At the PET-OMat-S (machine-learned potential) level, W4Ru2CoCu (No. 38) shows an enthalpy of formation of 0.14 eV atom⁻¹. According to r²SCAN+rVV10, Mg4Zn3CdTe8 (No. 5) has a calculated minimum direct band gap of 2.240 eV. At the N12-SX level, CsNaBr2 (No. 129) ((001) in-plane biaxial strain of +1.5%, no out-of-plane cell relaxation) shows a calculated minimum direct band gap of 5.123 eV. At the HSE06 hybrid DFT level, fcc Cr shows a V/N of 11.3 Å^3/atom. Experimentally, Cr (Fm-3m) has a volume of 12.46 Å³/atom (diffraction). At the r2SCAN meta-GGA level, Mg3HfTi2Ag6 (Cmmm) (-2% uniaxial strain along [100]) shows a net spin moment of 0.28 μB per atom. According to evGW0@PBEsol, CdGeCl4 (No. 12) has a calculated minimum direct band gap of 4.822 eV. According to r2SCAN meta-GGA, Au3Sn (No. 59) has a V/N of 19.2 Å^3/atom. At the r2SCAN meta-GGA level, In3AlGaP2As3 (No. 6) shows a V/N of 25.1 Å^3/atom.